DFT results

With r2SCAN, we obtain for Ti3V2N4 (C2/m) (at 16 GPa) a length of lattice vector a of 9.578 Å, a unit-cell parameter b of 2.894 Å, a lattice parameter c of 7.231 Å, a volumetric mass density of 5.896 g/cc, a mean nearest-neighbor separation of 1.995 Å and a shortest V–neighbor distance in the first coordination shell of 1.941 Å.
With r2SCAN, we obtain for Cd4SnSe2Te3 (R3m) (on the lattice of Pb4SnSe2Te3) a mean nearest-neighbor separation of 2.801 Å and a mean bond length between the Cd site and its 6 nearest neighbours of 3.237 Å.
With LDA, we obtain for FeSi (Pm-3m) (+1.5% biaxial strain in the (111) plane) a calculated energy band gap of 0.00 eV. Experiment gives unstrained FeSi (cubic B20, P213) a band gap of 0.07 eV (single crystal, infrared reflectivity).
With MS-B86bl, we obtain for Ba₅Bi₂O₂ (P4/mmm) a volume of 35.1 A^3/atom.
Calculations on Co₂RuNi₂Al₅ (P4mm) with N12 yield a DOS within ~0.2 eV of E_F of 0.507 states/eV per atom, an electron spin polarization in an energy window around E_F of 10.80 % and a maximum spin magnetic moment on a single atom of 0.314 μ_B.
With PBEsol, we obtain for Ba2YZrO6 (C2/m) (at 10 GPa) (remark: doubtful: the average over energy may be far from the value at the Fermi level itself, and can even change the other way) a DOS within ~0.2 eV of E_F of 1.034 states/eV per atom.
Calculations on HfTi₂Pd₄Sb₄ (Ama2) with PBEsol yield an E_f of -0.64 eV atom⁻¹.
With vdW-DF-cx, we obtain for WRu2Ga (P4/mmm) an E_f of -0.16 eV atom⁻¹.
Calculations on C6H18Cl2N2Pd (C2/m) with r²SCAN+rVV10 yield an E_f of -0.33 eV atom⁻¹.
Calculations on MnAl (Pm3̄m) with r²SCAN-L yield a DOS within ~0.2 eV of E_F of 0.997 states/eV per atom, an avg. Fermi velocity v_F of 2.699 10⁵ m/s, an electron spin polarization in an energy window around E_F of -78.41 % and a maximum spin magnetic moment on a single atom of 1.992 μ_B. Measurements on MnAl (τ, P4/mmm) find an ordered moment of 1.94 μB (for Mn).
With LDA, we obtain for Fe₂Co₃Ge (P3̄m1) a calculated energy band gap of 0.00 eV.
With PET-OMat-S (machine-learned potential), we obtain for Ta₂RuCo₃ (R3̄m) a volume of 13.4 A^3/atom.
Calculations on β-GaSe (P6₃/mmc) (uniaxial strain ∥ [0001]: +1%, transverse dimensions constant) with LDA yield a calculated energy band gap of 0.88 eV. As measured, unstrained GaSe (P63/mmc) has a band gap of 2.0 eV.
With SOGGA, we obtain for AlGaO3 (C2/c) (+1.6% biaxial strain in the (001) plane, other dimensions held) an electron band mass of 0.31 m_e.
Calculations on Cd₄SnTe₅ (R3̄m) with PET-OMat-S (machine-learned potential) (remark: without LO-TO splitting) yield a highest Γ-point phonon frequency of 130 1/cm.
Calculations on UCo₄Ga (F4̄3m) with PET-OMat-S (machine-learned potential) (remark: without LO-TO splitting) yield a highest Γ-point phonon frequency of 345 1/cm.
Calculations on CsNaInBi (R3m) with r2SCAN yield a calculated energy band gap of 0.59 eV.
With HSE06, we obtain for Pb₄SnSTe₄ (I4/mmm) (under uniaxial strain of -2.4% in the [001] direction) a volume of 32.1 A^3/atom.
Calculations on TaCo₂Ni (I4̄m2) (under +4.5% shear between [100] and [001]) with HSE06 yield a calculated energy band gap of 0.00 eV.
With PET-OMat-S+D3(BJ) (machine-learned potential), we obtain for KHCl₂ (R3̄m) an E_f of -1.47 eV atom⁻¹.
With PET-OMat-S (machine-learned potential), we obtain for GdCoPbSi₂ (Aem2) a bulk modulus B_0 of 82 GPa.
With PBEsol, we obtain for NbTiCSi (R3m) a volume of 13.3 A^3/atom.
Calculations on Hf₃TiFe₈ (R3m) with PET-OMat-S (machine-learned potential) yield an arithmetic mean of the Voigt and Reuss shear moduli of 66.83 GPa, a Young's modulus E in the Hill approximation of 167.7 GPa, an elastic constant C11 of 208.2 GPa, an elastic constant C12 of 70.09 GPa, an elastic constant C13 of 63.07 GPa and an elastic constant C33 of 215.6 GPa.
With LDA, we obtain for Ru₃Ir₃Co (Cm) (120° spin-spiral state) a magnetization M of 0.00 μB per atom.